First-principles data

InGaN2 (P3m1) was studied in HSE06@PBE, where its computed band gap equals 1.36 eV. Experimentally, In0.5Ga0.5N (alloy, wurtzite, P63mc) has a band gap of 1.75 eV (film, 295 K, optical absorption).
RbLiMgF4 (P4/mmm) (at 4 GPa) was studied in GW (G0W0@PBE), where its computed band gap equals 9.63 eV.
Within r2SCAN+D3(BJ), Cu2InAlO4 (C2/m) (+1% [100] uniaxial strain) is found to have a computed band gap of 1.27 eV.
CsMgBi (P4/nmm) was studied in GW (G0W0@PBE), where its computed band gap equals 1.00 eV.
Within DFT-PBEsol, Nb2AsP (Imm2) (+1% biaxial strain in the (100) plane) is found to have a computed band gap of 0.00 eV.
WMo3Se2Te6 (P-6m2) was studied in PBE0@PBE, where its computed band gap equals 1.45 eV.
Within PBE+D3(BJ), ZnSn5O6 (P4mm) is found to have a computed band gap of 0.51 eV.
Within DFT-PBEsol, CsLaP2O7 (P4/mmm) is found to have a computed band gap of 0.00 eV.
Within DFT-PBE, Sr2HfSnSe6 (C2/m) (P = 1.5 GPa) is found to have a computed band gap of 0.00 eV.
Within r2SCAN+rVV10, LiNbSe3 (P4mm) is found to have a computed band gap of 0.00 eV.
Within LAK, LaMnSi2 (Cmcm) (+2.4% isotropic strain within the (100) plane) is found to have a computed band gap of 0.00 eV.
NiAl3 (nickel trialuminide) (C2/m) was studied in DFT-PBEsol, where its computed band gap equals 0.00 eV. Measurements on NiAl3 (Pnma) find a band gap of 0 eV (metallic, no gap).